Task: estimate the r2SCAN result for YSc3In2N6 (P3m1).
Answer: volume 12.4 Å³ per atom

Task: estimate the r2SCAN result for Lu2ScInGaN5 (Imm2).
Answer: volume 12.1 Å³ per atom

Q: What does PBEsol give for CaAuSb (P63mc) (ε_[1-100] = +2.4%, uniaxial)?
A: The volume is 23.9 Å³ per atom.
In the lab, unstrained CaAuSb (P63/mmc) shows a volume of 23.85 Å³/atom (diffraction).

Task: estimate the PBEsol result for MgYAu2Cd2 (P-3m1).
Answer: volume 20.6 Å³ per atom

Task: estimate the PBEsol result for ZrTe (P-6m2) (ε_biax = +2.4% in the (10-10) plane).
Answer: volume 23.9 Å³ per atom
Measurements on unstrained ZrTe (P-6m2) find a volume of 23.63 Å³/atom (diffraction).

Q: What does PBEsol give for B1 BaTe?
A: The volume is 42.0 Å³ per atom.
As measured, BaTe (Fm-3m) has a volume of 42.62 Å³/atom (diffraction).

Q: What does SevenNet-l3i5 (machine-learned potential) give for K2PdO3 (C2/m)?
A: The volume is 15.1 Å³ per atom.

Task: estimate the PET-MAD-S 1.6 (machine-learned potential) result for SnSi2 (I41/amd) (ε_biax = -0.8% in the (110) plane).
Answer: volume 24.4 Å³ per atom

Task: estimate the PBEsol result for BaCdOPo (P63mc).
Answer: volume 28.6 Å³ per atom

Q: What does LDA give for Bi2Te3 (R-3c)?
A: The volume is 36.7 Å³ per atom.
When Bi2Te3 (R-3m) is measured, the volume is 33.95 Å³/atom (diffraction).

Task: estimate the r2SCAN result for Hf2NbAs (P4/mmm).
Answer: volume 18.9 Å³ per atom

Task: estimate the HSE06 result for RbTlIn2Se2 (P-1).
Answer: volume 32.2 Å³ per atom

Q: What does Stillinger-Weber (force field) give for wurtzite ZnTe?
A: The volume is 28.4 Å³ per atom.
Experimentally, it has a volume of 27.59 Å³/atom (diffraction).

Task: estimate the PET-OMAD-S (machine-learned potential) result for Cu2InAlO4 (P2/m).
Answer: volume 11.7 Å³ per atom

Q: What does r2SCAN give for ScIr2Ga (Fm-3m) (ε_biax = -1% in the (110) plane)?
A: The volume is 14.8 Å³ per atom.

Task: estimate the HISS+SOC result for Cu3Te (Pm-3m).
Answer: volume 15.4 Å³ per atom

Task: estimate the HISS result for Ca2AuZn2 (Immm).
Answer: volume 23.3 Å³ per atom

Q: What does TPSS give for CsGeI3 (R3m)?
A: The volume is 44.9 Å³ per atom.
Measurements on it find a volume of 42.79 Å³/atom (293 K, diffraction).

Task: estimate the r2SCAN+D3(BJ) result for KAlTe2 (C2/c).
Answer: volume 35.7 Å³ per atom

Q: What does PBEsol give for TaNb2Au6Pb3 (Cmmm)?
A: The volume is 19.8 Å³ per atom.

Task: estimate the PET-OMAD-S (machine-learned potential) result for Sc2InAlN4 (R3m) (ε_biax = +0.75% in the (0001) plane).
Answer: volume 10.9 Å³ per atom

Task: estimate the PET-OMat-S (machine-learned potential) result for Zn2AlBiO6 (R3) (ε_biax = -3% in the (11-20) plane).
Answer: volume 10.9 Å³ per atom

Task: estimate the PBEsol result for Lu3ScTe3O4 (Amm2).
Answer: volume 18.5 Å³ per atom

Task: estimate the r2SCAN result for ScTaAg8 (P4/m).
Answer: volume 17.4 Å³ per atom